According to TPSS, K1 S1 Se1 Y1 (R3m) has a volume per atom of 27.8 A^3/atom. According to DFT-PBEsol, Sc2TiZn6 (P6/mmm) has a volume per atom of 15.9 A^3/atom. According to SevenNet-l3i5 (machine-learned potential), Ba1 S1 Se1 Sr1 (R3m) has a volume per atom of 32.5 A^3/atom. At the DFT-PBEsol level, Bi1 N1 Sr2 Zn1 (P21/m) shows a volume per atom of 25.1 A^3/atom. At the BEEF-vdW level, In5P4Sb (I-4m2) (-2% biaxial strain in the (001) plane) shows a volume per atom of 28.1 A^3/atom. At the MS1 level, Br2 Cd1 Cl2 Li2 (Cmmm) shows a volume per atom of 23.2 A^3/atom. According to SevenNet-l3i5 (machine-learned potential), Ag4 B1 Ni2 Ti2 (I4/mmm) has a volume per atom of 15.0 A^3/atom. At the DFT-r2SCAN level, Te1 Ti3 (P63/mmc) shows a volume per atom of 17.5 A^3/atom. At the SevenNet-0 (machine-learned potential) level, InGa2AlP4 (P-4m2) shows a volume per atom of 22.1 A^3/atom. At the PET-OMAD-S (machine-learned potential) level, As8 Cd3 Mg1 (C222) shows a volume per atom of 24.5 A^3/atom. At the DFT-r2SCAN level, Mg2ZnN2 (I4/mmm) (at 12 GPa) shows a volume per atom of 10.9 A^3/atom. According to DFT-r2SCAN, Ca3 Pb2 Pd6 Sn1 (Immm) has a volume per atom of 19.7 A^3/atom. According to DFT-HSE06, At3 Tl2 (I41/amd) has a volume per atom of 42.8 A^3/atom. In the lab, unstrained BaAl2O4 (P6322) shows a volume of 14.82 Å³/atom (diffraction). At the DFT-r2SCAN level, BaAl2O4 (C2) (-2.4% uniaxial strain along [001]) shows a volume per atom of 14.8 A^3/atom. At the DFT-PBEsol level, Ir6PbGe5 (R32) shows a volume per atom of 16.2 A^3/atom. At the DFT-r2SCAN level, Hf1 Mo4 Ta1 W2 (P4/mmm) shows a volume per atom of 16.4 A^3/atom. When Au1 Sn1 (P63/mmc) is measured, the volume is 22.35 Å³/atom (diffraction). At the HSE03 level, Au1 Sn1 (P6/mmm) (remark: doubtful: it relaxed to a cell whose proportions differ from the given one's by over 8%) shows a volume per atom of 24.4 A^3/atom. At the optB88-vdW level, As1 Ga1 In3 Sb3 (Pmm2) shows a volume per atom of 33.5 A^3/atom. According to PET-OMat-S (machine-learned potential), Be4 Na1 Sb3 (R-3m) has a volume per atom of 20.5 A^3/atom. According to DFT-HSE06, Hf1 Hg1 Pt1 (P21/m) has a volume per atom of 18.8 A^3/atom. At the vdW-DF3-opt1 level, ScPtNiSn (F-43m) shows a volume per atom of 16.2 A^3/atom. At the DFT-HSE06 level, Ba1 Cu2 Mg2 (I4/mmm) shows a volume per atom of 24.5 A^3/atom. At the PET-MAD-S 1.6 (machine-learned potential) level, As2 Ga1 In4 Sb3 (R3m) shows a volume per atom of 31.0 A^3/atom. In the lab, unstrained SiS2 (Ibam) shows a volume of 24.96 Å³/atom (diffraction). According to r²SCAN+D3(BJ), orthorhombic silicon disulfide (uniaxial [100] strain of -1.5%) has a volume per atom of 24.1 A^3/atom. According to r²SCAN+D3(BJ), C4 Ge2 Hf1 Ti1 (P3m1) has a volume per atom of 13.2 A^3/atom. At the DFT-PBEsol level, C6 Cs2 N6 Ru1 Zn1 (Fm-3m) shows a volume per atom of 18.4 A^3/atom. According to DFT (LDA), Zr3N2 (R-3m) has a volume per atom of 14.0 A^3/atom. According to EAM (force field), Au7 Cu2 (P-31m) has a volume per atom of 15.9 A^3/atom. According to DFT (LDA), Al1 Ga1 S2 Se1 (Cm) (uniaxial [010] strain of +1.2%) has a volume per atom of 21.8 A^3/atom. At the DFT-r2SCAN level, Ta3Ru (P4/mmm) shows a volume per atom of 16.8 A^3/atom. At the DFT-PBEsol level, Ag1 Au1 Ca1 (Imm2) shows a volume per atom of 21.9 A^3/atom. At the DFT-r2SCAN level, Mg3 Rh4 Ta1 (R-3m) shows a volume per atom of 15.0 A^3/atom.